{"compound": "rhombohedral Ge3Pb5", "space_group": "R3m, no. 160", "method": "r2SCAN+rVV10", "density of states within about 0.2 eV of the Fermi energy [states/eV per atom]": 0.208}
{"compound": "tetragonal SrZrPd2", "space_group": "P4/mmm, no. 123", "method": "GGA-PBEsol", "average volume per atom [A^3/atom]": 21}
{"compound": "orthorhombic Cs2ZnSn", "space_group": "Cmcm, no. 63", "method": "HSE", "density ρ [g/cc]": 4.145, "average nearest-neighbor distance [Å]": 3.266, "lattice parameter a [Å]": 12.13, "lattice parameter b [Å]": 8.408, "lattice parameter c [Å]": 7.069, "avg. distance from Sn to its 2 NNs [Å]": 2.609}
{"compound": "CsCl-type RuSi", "space_group": "Pm-3m", "system": "+3.38% shear strain between [110] and [001]", "method": "GW (G0W0 from PBEsol)", "calculated bandgap energy [eV]": 0.0, "experimental value": "unstrained RuSi (P213): band gap 0.31 eV (activated resistivity)"}
{"compound": "orthorhombic FeTeSe", "space_group": "Pmn2_1, no. 31", "method": "r2SCAN50", "calculated smallest valence-to-conduction band gap at the same k-point [eV]": 3.747}
{"compound": "rhombohedral As2SSe2", "space_group": "R-3m, no. 166", "method": "rev-vdW-DF2", "orientationally averaged effective hole mass (harmonic average) [mₑ]": 0.235, "Voigt–Reuss–Hill shear modulus [GPa]": 26.77, "isotropic Young's modulus in the Voigt–Reuss–Hill (VRH) scheme [GPa]": 65.75, "C11 [GPa]": 118.8, "C12 [GPa]": 26.70}
{"compound": "cubic LiZrPdGa", "space_group": "F-43m, no. 216", "method": "SOGGA", "bulk modulus K [GPa]": 129}
{"compound": "YAuZn2Ge", "space_group": "I4mm", "method": "MS2", "density of states within about 0.2 eV of the Fermi energy [states/eV per atom]": 0.291}
{"compound": "tetragonal Ba4Ca3ScSb4", "space_group": "I-42m, no. 121", "method": "PET-OMat-S (machine-learned potential)", "average volume per atom [A^3/atom]": 37}
{"compound": "tetragonal LaYV2O8", "space_group": "I-4m2, no. 119", "system": "at 9 GPa", "method": "r²SCAN", "average volume per atom [A^3/atom]": 13}
{"compound": "tetragonal GdCuOSe", "space_group": "P4/nmm, no. 129", "system": "ε_[100] = +0.75%, uniaxial", "method": "r²SCAN", "total magnetic moment per atom [μ_B/atom]": 1.8}
{"compound": "trigonal CdZn3S3Te", "space_group": "P3m1, no. 156", "system": "at 0.5 GPa", "method": "HSE", "lattice parameter a [Å]": 4.033, "lattice parameter c [Å]": 13.25, "density ρ [g/cc]": 4.736, "average nearest-neighbor distance [Å]": 2.410, "shortest S nearest-neighbour distance [Å]": 2.325, "first-shell S bond distance (max.) [Å]": 2.541}
{"compound": "tetragonal Ru6Zn2Si3Ge", "space_group": "I4mm, no. 107", "method": "MACE-MPA-0 (machine-learned potential)", "elastic Debye temperature θ_D [K]": 448.6}
{"compound": "tetragonal LiLa2AuO2Te2", "space_group": "P-4m2, no. 115", "method": "GGA-PBEsol", "bulk modulus K [GPa]": 67}
{"compound": "MgHgGe2As4", "space_group": "I-4", "method": "GGA-PBEsol", "Voigt–Reuss–Hill shear modulus [GPa]": 25.93, "isotropic Young's modulus in the Voigt–Reuss–Hill (VRH) scheme [GPa]": 67.77, "C11 [GPa]": 84.34, "C12 [GPa]": 47.60, "C13 [GPa]": 47.15, "C33 [GPa]": 74.80}
{"compound": "rhombohedral InGa3AsBi3", "space_group": "R3m, no. 160", "system": "in the InGa3AsSb3 lattice", "method": "r²SCAN", "minimum optical phonon frequency ω_min at the Γ point (imaginary modes negative) [cm^-1]": 16.94}